DFT results

When AlZnCa (space group #12) is calculated with GAM, the formation enthalpy is 0.13 eV per atom.

We ran PBEsol on Au₃La₃SbAs₂H₃ (space group #146) and found that its formation enthalpy is -0.82 eV per atom.

We ran PBEsol on ordered Cd₀.₅Zn₁.₅AuAg₃ (space group #12) and found that its formation enthalpy is -0.08 eV per atom.

When Al5As4Sb (space group Imm2) is calculated with PBEsol, the formation enthalpy is -0.36 eV per atom.

When half-Heusler PdScSb is calculated with PBEsol, the formation enthalpy is -1.07 eV per atom.

We ran LDA on ordered Si₂.₂₅Ge₀.₇₅N₄ (space group #1) (remark: doubtful: it includes the strain energy of another functional's geometry) and found that its formation enthalpy is -1.23 eV per atom.

When ZnLiPdCa (space group #160) is calculated with r2SCAN, the formation enthalpy is -0.44 eV per atom.

We ran PBEsol on Cd₂PAt (space group #122) and found that its formation enthalpy is -0.26 eV per atom.

When Zr3C2 (space group P-3m1) is calculated with PBEsol, the formation enthalpy is -0.80 eV per atom.

When VTa5Pt2 (space group P-4m2) is calculated with LAK, the formation enthalpy is -0.48 eV per atom.

When V₂W₂CN₃ (space group #65) is calculated with r²SCAN+rVV10, the formation enthalpy is -0.46 eV per atom.

We ran HSE06 on CuNiMn (space group #107) and found that its formation enthalpy is -0.13 eV per atom.

We ran rSCAN on TaIrGe (space group F-43m) and found that its formation enthalpy is -0.69 eV per atom.

When AgAuCd2Ga2Te6 (space group P1) is calculated with BLYP, the formation enthalpy is -0.35 eV per atom.

We ran LDA on BaSrNb2O6 (space group Fm-3m) and found that its formation enthalpy is -3.21 eV per atom.

We ran rVV10 on ZnRh₃Ca₂ (space group #166) and found that its formation enthalpy is -0.51 eV per atom.

We ran PBEsol on Ag2Se (space group P212121) and found that its formation enthalpy is -0.05 eV per atom. When Ag2Se (P212121) is measured, the formation enthalpy is -43 kJ/mol (298 K, thermochemical tables).

When zinc-blende indium bismuthide is calculated with PET-OMat-S (machine-learned potential), the formation enthalpy is 0.03 eV per atom.

When Al₂Ti₅ (space group #12) is calculated with LDA, the formation enthalpy is -0.28 eV per atom.

When Ti2Si3C5 (space group P3m1) is calculated with PBEsol, the formation enthalpy is -0.16 eV per atom.

When SnHf₂ (space group #139) is calculated with HSE06, the formation enthalpy is -0.36 eV per atom.

We ran r²SCAN-L on Pt₂W (space group #139) and found that its formation enthalpy is -0.16 eV per atom.

We ran PBEsol on Sn₂Al₃AgCa₃ (space group #189) and found that its formation enthalpy is -0.49 eV per atom.

When InNaK₂Br₄ (space group #10) is calculated with HSE06, the formation enthalpy is -1.57 eV per atom.

When AlPt₅ (space group #65) is calculated with r2SCAN, the formation enthalpy is -0.49 eV per atom.

We ran HSE06 on CrB-type YGe (space group #63) (remark: doubtful: it includes the strain energy of another functional's geometry) and found that its formation enthalpy is -1.00 eV per atom.

When CaYCu4 (space group F-43m) is calculated with rSCAN, the formation enthalpy is -0.09 eV per atom.

When Al₆PtRu₅ (space group #12) is calculated with optB88-vdW (remark: doubtful: it includes the strain energy of another functional's geometry), the formation enthalpy is -0.75 eV per atom.

We ran PET-OMat-S (machine-learned potential) on ordered Cd₀.₅Hg₀.₅S₀.₂₅Se₀.₅Te₀.₂₅ (space group #5) and found that its formation enthalpy is -0.37 eV per atom.

When SnLiCsCl₆ (space group #149) is calculated with HSE06, the formation enthalpy is -1.53 eV per atom.

When V₂CSb (space group #194) is calculated with PBEsol, the formation enthalpy is -0.38 eV per atom.

When AuSr₂As (space group #225) is calculated with PBEsol, the formation enthalpy is -0.94 eV per atom.